First-principles data

When orthorhombic FeCoNi₂ [#65] is calculated with PW91, the net magnetization is 1.42 Bohr magnetons per atom.
When an isolated sheet of PtZrTiS₆ (in-plane strain: +1.5%, biaxial) is calculated with GGA-PBE, the orientationally averaged effective hole mass (harmonic average) is 0.465 m_e, the strain energy is 3.366 meV atom⁻¹ and the average in-plane stress σ_2D (+ tensile, − compressive) is 1.086 N/m.
When rhombohedral ordered AlP₀.₅As₀.₅ [#160] is calculated with GFN1-xTB (tight binding) (remark: without LO-TO splitting), the ω_max(Γ) is 393 cm^-1.
When tetragonal LaNi₂B₂C (lanthanum nickel borocarbide) [#139] is calculated with WC, the density of states N(E) averaged over approximately E_F ± 0.2 eV is 0.389 states/eV per atom.
We ran SevenNet-l3i5 (machine-learned potential) on trigonal PtPd₂ [#164] and found that its heat of formation is -0.02 eV per atom.
We ran WC on TaNbNi6 [Pmm2] (-0.75% biaxial strain in the (100) plane) and found that its density of states N(E) averaged over approximately E_F ± 0.2 eV is 0.643 states/eV per atom.
When hexagonal CsCl (cesium chloride) [#194] is calculated with MS2, the E − E_rocksalt is 46.81 meV atom⁻¹.
We ran DFT-LDA on antifluorite potassium selenide ((001) biaxial strain, ε_∥ = +3%, ε_⊥ = 0) and found that its strain energy is 8.776 meV atom⁻¹ and its avg. in-plane stress (+ = tension) is 1.270 GPa.
We ran r²SCAN on L10 NiFe [#123] (remark: doubtful: it includes the strain energy of another functional's geometry) and found that its energy difference ΔE with respect to the R3̄m phase is -91.90 meV atom⁻¹.
We ran GGA-PBE on orthorhombic VTiSi₂ [#65] and found that its heat of formation is -0.41 eV per atom.
We ran HSE on a sheet of MoO3 (+0.8% biaxial strain in its plane) and found that its electron affinity is 6.35 eV.
We ran GGA-PBEsol on trigonal MnCoAsBr [#156] (at a pressure of 4 GPa) and found that its lattice parameter a is 3.415 angstrom, its length of lattice vector c is 6.076 angstrom, its calculated density is 7.271 g cm⁻³, its mean distance to the closest neighbouring atom is 2.406 angstrom and its mean bond length between the Co site and its 7 nearest neighbours is 2.474 angstrom.
When cubic AgPt₇ [#225] is calculated with GGA-PBEsol, the compression modulus is 268 GPa.
We ran MACE-MPA-0 (machine-learned potential) on tetragonal SrRuO₃ (SRO) [#140] (+1% (110) biaxial strain) and found that its strain energy is 1.964 meV atom⁻¹ and its avg. in-plane stress (+ = tension) is 2.482 GPa.
When VN [P-6m2] (on the lattice of TaN) is calculated with GGA-PBE, the mean distance to the closest neighbouring atom is 2.236 angstrom and the mean bond length between the V site and its 6 nearest neighbours is 2.236 angstrom.
We ran GGA-PBEsol on HfZrTi2O8 [Cmm2] (+1% uniaxial strain along [100]) and found that its computed smallest direct gap is 2.464 eV.
We ran GGA-PBEsol on cubic Ac₂ZnSn [#225] (-0.5% (001) biaxial strain) (remark: without LO-TO splitting) and found that its ω_max(Γ) is 116 cm^-1.
We ran rev-vdW-DF2 on hexagonal MoSeTe [#187] and found that its lattice parameter a is 3.417 angstrom, its length of lattice vector c is 27.07 angstrom, its calculated density is 7.341 g cm⁻³, its mean distance to the closest neighbouring atom is 2.625 angstrom, its min. Te–1NN distance is 2.712 angstrom and its distance from Te to its farthest first-shell neighbor is 2.719 angstrom.
When triclinic Sn₃Si₂GeS₁₂ [#1] is calculated with HSE06@PBE, the computed band-gap energy is 2.57 eV.
When monoclinic NiFe₂ [#12] is calculated with PET-OMat-S (machine-learned potential) (remark: doubtful: it relaxed to a cell whose proportions differ from the given one's by over 8%), the heat of formation is 0.03 eV per atom.
When orthorhombic ordered CdSnSTe₀.₅Se₀.₅ [#25] is calculated with GGA-PBE, the calculated density is 5.893 g cm⁻³, the mean distance to the closest neighbouring atom is 2.823 angstrom, the lattice parameter a is 4.106 angstrom, the lattice parameter b is 6.029 angstrom, the length of lattice vector c is 16.68 angstrom and the mean bond length between the Cd site and its 6 nearest neighbours is 2.958 angstrom.
We ran PET-MAD-S 1.6 (machine-learned potential) on cubic In₂S (indium(I) sulfide) [#224] and found that its heat of formation is 0.29 eV per atom.
Measurements on Cs2TeI6 (Fm-3m) find a density of 4.83 g/cm³ (K2PtCl6 type, calculated from X-ray cell, X-ray powder diffraction) and a = 11.709 Å (300 K, time-of-flight neutron powder diffraction). We ran GGA-PBEsol on cubic Cs₂TeI₆ (cesium tellurium iodide) [#225] and found that its calculated density is 4.903 g cm⁻³, its mean distance to the closest neighbouring atom is 3.193 angstrom, its lattice parameter a is 11.61 angstrom and its mean bond length between the Te site and its 6 nearest neighbours is 2.933 angstrom.
We ran DFT-LDA on monoclinic CdMnS₂ [#8] (under uniaxial strain of +2.4% in the [100] direction, other dimensions fixed) (remark: doubtful) and found that its orientationally averaged effective hole mass (harmonic average) is 0.780 m_e.